DFT results

## In2BP3 [I-4m2], (100) surface, 3.7 Å film
sX-LDA results
calculated smallest direct gap: 0.852 eV

## Pd2TeSeO6 [Cm]
GGA-PBEsol results
remark: doubtful: it includes the strain energy of another functional's geometry
energy of formation: -0.62 eV per atom

## Ba3Pd3Cu [C2/m], (001) surface, 14.9 Å thick film
LDA results
work function: 1.88 eV

## Rh5NiAl4 [P4/mmm], (110) surface, 6.3 Å film
GGA-PBEsol results
net moment: 0.17 μB per atom

## SnSi5CGe5 [Pmm2], neutral Sn vacancy defect, 48-atom cell, chemical potentials of the pure elements
SOGGA11 results
remark: doubtful: it includes the strain energy of another functional's geometry
defect formation energy: -0.33 eV

## BaMg3Ga2 [P-1], neutral Mg vacancy (next to 4 Ga and 5 Mg), 36-atom cell
r²SCAN results
density of states within about 0.4 eV of the Fermi level: 0.489 states/eV per atom

## Ru2NiCu5 [P3m1]
PET-OMat-S (machine-learned potential) results
remark: without LO-TO splitting
top optical phonon: 269 cm⁻¹

## AlIn3Ge4O14 [R-3m]
HSE results
energy of formation: -1.80 eV per atom

## Ge3Te4 [R-3m]
LDA results
lowest optical phonon at the zone centre (negative if imaginary): 29.82 cm⁻¹

## MnAu5In [P4/mmm], Mg incorporated on the In sublattice, 1 of 4 replaced
r²SCAN results
lattice constant a: 3.980 Å
lattice constant c: 8.377 Å
mean distance from the doped site to its 8 nearest neighbours: 2.828 Å
change in volume per atom: -0.669 %

## BaSiF6 [Fm-3m]
optB88-vdW results
volume: 20.3 Å³ per atom
expt.: BaSiF6 (R-3m): volume 13.08 Å³/atom (diffraction)

## Ga2PSb [Cm], (010) surface, 10.2 Å thick film
r2SCAN+D3(BJ) results
ionization potential: 5.07 eV

## CdZnSe2 [Pmn21], (100) surface, 6.2 Å thick film
optPBE-vdW results
surface energy: 0.38 J/m²

## Mn2FePtNi4 [Cmmm]
GGA-PBEsol results
remark: doubtful: it relaxed to a cell whose proportions differ from the given one's by over 8%
calculated band gap: 0.00 eV

## Ca6GaAl [I4/mmm], (100) surface, 13.1 Å thick film
HSE results
calculated band gap: 0.00 eV

## BaPd5Au7 [C2], neutral Au vacancy defect (next to 8 Au, 1 Ba and 5 Pd), supercell of 26 atoms
r²SCAN results
density of states within about 0.4 eV of the Fermi level: 0.480 states/eV per atom